DFT results

PdGeSe4 (space group P2/m), +2% biaxial strain in the (100) plane by r2SCAN+D3(BJ) => lattice parameter a 6.113 Å, unit-cell parameter b 3.699 Å, lattice parameter c 6.384 Å, crystal density 6.034 g/cm^3, average nearest-neighbor distance 2.525 Å, shortest Ge nearest-neighbour distance 2.534 Å
Sc2Te3 (space group Fddd) by HSE06 hybrid DFT => lattice parameter a 8.303 Å, unit-cell parameter b 11.71 Å, lattice parameter c 24.78 Å, crystal density 5.212 g/cm^3, average nearest-neighbor distance 2.903 Å, shortest Sc nearest-neighbour distance 2.900 Å [experiment: a = 8.222, b = 11.629, c = 24.608 Å (298 K, diffraction, on the paper's own axes); Sc2Te3 (phase not stated): density 5.29 g/cm³]